First-principles data

We ran PBEsol on tetragonal ordered Ga0.5In0.5N [P-4m2] and found that its Debye temperature ΘD from the average sound velocity is 468.5 K.
When beta1-trinickel silicide (pressure: 3 GPa) is calculated with AM05, the mean magnitude of the group velocity on the Fermi surface is 1.676 10⁵ m/s.
We ran PBEsol on Li8Se3S [Pm-3m] and found that its bulk modulus K is 37 GPa.
We ran HSE06 on BN [P63/mmc] and found that its calculated bandgap is 2.64 eV. In the lab, BN (h-BN, P63/mmc) shows a band gap of 5.9 eV (approximate).
When γ-CuBr [F-43m] is calculated with PBE0, the calculated Eg (direct) is 2.098 eV. Measurements on it find a band gap of 3.05 eV (zinc blende, 298 K).
When rhombohedral ordered In0.25Al0.75Sb [R3m] is calculated with LDA, the average volume per atom is 29.6 Å^3/atom.
We ran PBEsol on fluorite-type In2Pt and found that its ΔEf is -0.48 eV/atom.
We ran GFN1-xTB (tight binding) on B2NP [P3m1] (remark: without LO-TO splitting) and found that its highest Γ-point phonon frequency is 938 cm-1.
When tetragonal titanium diselenide [I4_1/amd] is calculated with GFN1-xTB (tight binding) (remark: doubtful: it relaxed to a cell whose proportions differ from the given one's by over 8%), the average volume per atom is 22.8 Å^3/atom. Experimentally, TiSe2 (P-3m1) has a volume of 21.80 Å³/atom (diffraction).
We ran PBEsol on breithauptite (nickel antimonide) [P6_3/mmc] (pressure: 15 GPa) and found that its calculated bandgap is 0.00 eV.
When Ge3Si [P-4m2] (+1.5% biaxial strain in the (001) plane) is calculated with r²SCAN, the ε⊥ (normal to the (001) plane) is -1.097 %.
We ran PBEsol on vacancy-ordered double perovskite cesium hexachloroplumbate(IV) and found that its lowest q = 0 optical phonon frequency ν_opt (minus sign if imaginary) is 44.57 cm-1.
We ran PET-MAD-S 1.6 (machine-learned potential) on tetragonal Nb3Ti [P4/mmm] and found that its bulk modulus K is 115 GPa.
We ran GW (G₀W₀@PBE) on cubic magnesium germanide and found that its calculated Eg (direct) is 1.786 eV. In the lab, it shows a smallest direct gap of 1.64 eV (antifluorite, E0 transition at k = 0, tentative assignment, electroreflectance).
We ran GW (G₀W₀@PBEsol) on cubic BAs [F-43m] (at 6 GPa) and found that its calculated Eg (direct) is 4.163 eV. When BAs (zinc blende, F-43m) at ambient pressure is measured, the smallest direct gap is 4.12 eV (300 K, spectroscopic ellipsometry).
We ran WC on hexagonal rhenium diboride ([0001] axis strained uniaxially by -0.5%) and found that its density of electronic states g(E) within roughly 0.2 eV on either side of the Fermi level is 0.207 states/eV per atom.
When CsCl-type ruthenium monosilicide [Pm-3m] is calculated with PBE, the average volume per atom is 12.7 Å^3/atom.
We ran AM05 on YGaN2 [P-4m2] (at 2.5 GPa) and found that its calculated Eg (direct) is 1.832 eV.
When tetragonal AlBP2 [P-4m2] ((110) in-plane biaxial strain of -0.75%) is calculated with PET-OMat-S (machine-learned potential) (remark: without LO-TO splitting), the highest Γ-point phonon frequency is 674 cm-1.
When hexagonal tantalum diboride is calculated with PBE, the lowest q = 0 optical phonon frequency ν_opt (minus sign if imaginary) is 395.0 cm-1.
When perovskite cesium cadmium fluoride is calculated with PET-OMat-S (machine-learned potential), the average volume per atom is 19.0 Å^3/atom.
When CsCl-type AuY is calculated with r²SCAN, the Debye temperature ΘD from the average sound velocity is 208.9 K.
When tetragonal ZnSnO2 [I-42d] is calculated with AM05 (remark: doubtful: the gap is so narrow that the bands may be inverted), the directional harmonic mean hole mass ⟨1/mh*⟩⁻¹ is 1.590 m₀.
We ran r²SCAN on hcp titanium (remark: without LO-TO splitting) and found that its highest Γ-point phonon frequency is 170 cm-1.